WC gives monoclinic Al7N2P3As2 (Cm, No. 8) (at a pressure of 1.5 GPa) a calculated minimum direct band gap of 0.827 eV.
optB86b-vdW gives Ge3N4 (I-43d) (remark: doubtful: it includes the strain energy of another functional's geometry) an enthalpy of formation of -0.1 eV/atom. Experimentally, Ge3N4 (phase not stated) has a formation enthalpy of -15.1 kcal/mol, or -0.0935 eV/atom (298 K).
PBE0@PBE gives hexagonal YNbN2S (P-6m2, No. 187) (under uniaxial strain of +0.5% in the [0001] direction) a calculated energy band gap of 1.8 eV.
BLYP predicts that rhombohedral B4AlNAs4 (R3m, No. 160) (remark: doubtful: it includes the strain energy of another functional's geometry) has an enthalpy of formation of -0.3 eV/atom.
DFT (PBEsol) gives rhombohedral Zr2C (dizirconium carbide) (R-3m, No. 166) (using the Ti2C cell parameters) an avg. NN distance rNN of 2.152 Å and a mean distance d_avg of the 3 nearest atoms from the Zr site of 2.152 Å.
r2SCAN meta-GGA gives beta-tellurium trioxide ([0001], [11-20] shear strain component = +3.38%) an energy relative to the unstrained structure of 7.558 meV per atom and a tangential stress of 6.207 GPa.
SevenNet-l3i5 (machine-learned potential) predicts that rhombohedral ordered RuSi0.25Ge0.75 (R3, No. 146) has a G_Hill of 48.45 GPa, an E_VRH of 130.6 GPa, a second-order elastic constant C11 of 237.0 GPa, a second-order elastic constant C12 of 104.5 GPa, a second-order elastic constant C13 of 89.86 GPa and a second-order elastic constant C33 of 246.0 GPa.
GFN1-xTB (tight binding) predicts that Mo4SSe7 (P3m1) (+2% biaxial strain in the (0001) plane) has a harmonic mean of the directional hole effective masses of 2.002 m_e.
r2SCAN meta-GGA gives hexagonal Pt4GePb (P-6m2, No. 187) a mean density of states in a window of roughly ±0.2 eV centred on EF of 0.560 states/eV per atom.
DFT (PBE) predicts that cubic SnSe (tin selenide) (Fm-3m, No. 225) (using the GeSe cell parameters) has a G_Hill of 43.09 GPa, an E_VRH of 114.2 GPa, a second-order elastic constant C11 of 282.2 GPa, a second-order elastic constant C12 of 22.19 GPa, a second-order elastic constant C44 of 15.98 GPa and a Poisson's ratio νH in the Hill approximation of 0.325. In the lab, unstrained SnSe (Pnma) shows a shear modulus of 9.7 GPa (ultrasonic pulse echo). In the lab, unstrained SnSe (α, Pnma) shows a Young's modulus of 39 GPa and a Poisson's ratio of 0.22.
PW91 predicts that tetragonal NaScMn2O6 (I-42m, No. 121) (remark: not the ground state; doubtful: it includes the strain energy of another functional's geometry) has an enthalpy of formation of -2.2 eV/atom.
PBE+D3(BJ) gives trigonal ordered GaTe0.25Se0.25S0.5 (P3m1, No. 156) a lattice parameter a of 3.776 Å, a lattice parameter c of 15.74 Å, a ρ of 4.697 g cm⁻³, an avg. NN distance rNN of 2.448 Å, a minimum first-shell coordination distance d_min of Se of 2.482 Å and a largest Se–ligand distance in the first coordination shell of 2.482 Å.
r2SCAN meta-GGA gives monoclinic CuGaSiO4 (Cc, No. 9) a volume of 11 A^3/atom.
AM05 predicts that orthorhombic Na2Pd3Se4 (Fddd, No. 70) has an electron effective mass of 0.42 m_e.
DFT (PBE) predicts that rhombohedral Mn2CoNiSb2 (R3m, No. 160) ((11-20)-plane biaxial strain: +1.6%, cell clamped out of plane) has an avg. NN distance rNN of 2.549 Å, a minimum first-shell coordination distance d_min of Ni of 2.559 Å and a largest Ni–ligand distance in the first coordination shell of 2.609 Å.
non-SCC DFTB (tight binding) predicts that high quartz (silica) ((10-10) biaxial strain, ε = +0.75%) has a volume of 13 A^3/atom. When unstrained SiO2 (P6222) is measured, the volume is 13.23 Å³/atom (diffraction).
DFT (PBE) predicts that rhombohedral ordered Ta0.8Nb0.2C (R-3m, No. 166) has a mean density of states in a window of roughly ±0.2 eV centred on EF of 0.354 states/eV per atom.
DFT-LDA predicts that rhombohedral HfTi2V2N5 (R-3m, No. 166) (under uniaxial strain of +1.6% in the [0001] direction) has a mean density of states in a window of roughly ±0.2 eV centred on EF of 0.510 states/eV per atom.
PBE+D3(BJ) gives trigonal HfTe2 (hafnium ditelluride) (P-3m1, No. 164) a volume of 28 A^3/atom.
MACE-MPA-0 (machine-learned potential) gives AuAgGa2 (Fm-3m) a second-order elastic constant C11 of 67.07 GPa, a second-order elastic constant C12 of 71.46 GPa and a second-order elastic constant C44 of -1.35 GPa.
r2SCAN+D4 predicts that cubic NaAg2 (Fd-3m, No. 227) has a mean density of states in a window of roughly ±0.2 eV centred on EF of 0.285 states/eV per atom.
DFT (PBE) gives monoclinic HfSi3O8 (C2, No. 5) an electron effective mass of 0.59 m_e.
MACE-MPA-0 (machine-learned potential) gives orthorhombic VNF (Cmmm, No. 65) (remark: not the ground state) a G_Hill of 90.23 GPa and an E_VRH of 233.0 GPa.
DFT (PBEsol) predicts that trigonal ordered W0.75Mo0.25SSe (P3m1, No. 156) ((0001) biaxial strain, ε = -3%) has a calculated minimum direct band gap of 1.340 eV.